DFT results

ScSeF (C2/m) by vdW-DF-cx → harmonic mean of the directional hole effective masses 0.735 mₑ
pyrite-type SiN2, (001)-plane biaxial strain: +2.4%, cell clamped out of plane by r2SCAN (remark: doubtful) → harmonic mean of the directional hole effective masses 0.712 mₑ
C2H4N2O2 (P21/c), at 1.5 gigapascals by LAK → harmonic mean of the directional hole effective masses 2.421 mₑ
8H-ZnS (P63mc), +1.2% equibiaxial strain in (11-20) by r2SCAN → harmonic mean of the directional hole effective masses 0.485 mₑ, strain energy Es 2.333 meV/atom, mean in-plane stress σ∥ (positive = tensile) 1.715 GPa; vs lab value: unstrained ZnS (wurtzite, P63mc): hole mass 0.6 m_e
C6NH6Br3 (P21/m) by rev-vdW-DF2 (remark: doubtful) → harmonic mean of the directional hole effective masses 2.084 mₑ
C18H8N4O2 (C2/m) by r2SCAN (remark: doubtful) → harmonic mean of the directional hole effective masses 1.877 mₑ
chalcopyrite ZnSiP2, (001)-plane biaxial strain: +1.6%, cell clamped out of plane by PBEsol → harmonic mean of the directional hole effective masses 0.260 mₑ, strain energy Es 5.763 meV/atom, mean in-plane stress σ∥ (positive = tensile) 3.098 GPa; vs lab value: unstrained ZnSiP2 (I-42d): hole mass 0.4 m_e (300 K, Hall effect)
C6H7NTe3 (P21/m) by r2SCAN (remark: doubtful) → harmonic mean of the directional hole effective masses 0.686 mₑ
TlGaTe2 (Ama2), in the CsGaTe2 lattice by r2SCAN → harmonic mean of the directional hole effective masses 0.737 mₑ; vs lab value: unstrained TlGaTe2 (I4/mcm): hole mass 0.73 m_e (Hall effect analysis)
C16H4Cl4N4 (P-1), -0.5% equibiaxial strain in (001) by r2SCAN+D3(BJ) (remark: doubtful) → harmonic mean of the directional hole effective masses 1.306 mₑ
Mg2PbSnS4 (P2/m) by r2SCAN → harmonic mean of the directional hole effective masses 0.339 mₑ
Tl4MnSnF12 (R-3m) by optB88-vdW → harmonic mean of the directional hole effective masses 2.230 mₑ, maximum local spin moment 2.638 μ_B
YOBr (P4/nmm) by optB88-vdW → harmonic mean of the directional hole effective masses 0.999 mₑ
CsKTeSe (P3m1), +1.2% strain applied along the [11-20] axis by r2SCAN → harmonic mean of the directional hole effective masses 1.815 mₑ, strain energy Es 0.284 meV/atom, uniaxial tensile stress (negative in compression) 0.183 GPa
In3Al3As4P2 (Cm), at 0.5 gigapascals by PBEsol → harmonic mean of the directional hole effective masses 0.194 mₑ
Al7As4Sb3 (R3), +2.4% strain applied along the [0001] axis by LAK → harmonic mean of the directional hole effective masses 0.264 mₑ